DFT results

Within PET-OMAD-S (machine-learned potential), cotunnite (lead chloride) (at 4 GPa) is found to have a volume of 23.1 Å³ per atom. Measurements on PbCl2 (Pnma) at ambient pressure find a volume of 25.91 Å³/atom (diffraction). Within DFT (PBEsol), AlGaScN₃ in P3m1, No. 156 (-1.5% isotropic strain within the (0001) plane) is found to have a theoretical smallest direct gap of 1.813 eV. Within DFT-LDA, Y₄O in Pm3̄m, No. 221 is found to have an energy of formation of -1.28 eV per atom. Cu3Au-type Ir₃Ti (at 2 GPa) was studied in DFT (PBEsol), where its density of states within about 0.2 eV of the Fermi level equals 0.673 states/eV per atom and its mean Fermi velocity equals 4.902 10⁵ m/s. Within DFT (PBEsol), Ga₃GeCN₃ in Pm, No. 6 (at 3 GPa) is found to have a static permittivity of 10.7. CoRhSrP₂ in I4̄m2, No. 119 was studied in SevenNet-0 (machine-learned potential), where its shear modulus (Hill average) equals 18.66 GPa, its Young's modulus (Hill average) equals 51.61 GPa, its elastic constant C11 equals 136.8 GPa, its elastic constant C12 equals 63.27 GPa, its elastic constant C13 equals 53.33 GPa and its elastic constant C33 equals 79.50 GPa. Zn₅HgSe₆ in P3m1, No. 156 was studied in Stillinger-Weber (force field), where its volume equals 23.6 Å³ per atom. Within AM05, CaMgO2 in Pmmn (+2.4% biaxial strain in the (001) plane) is found to have an energy relative to the unstrained cell of 11.23 meV/atom and a mean in-plane stress, positive in tension of 6.117 GPa.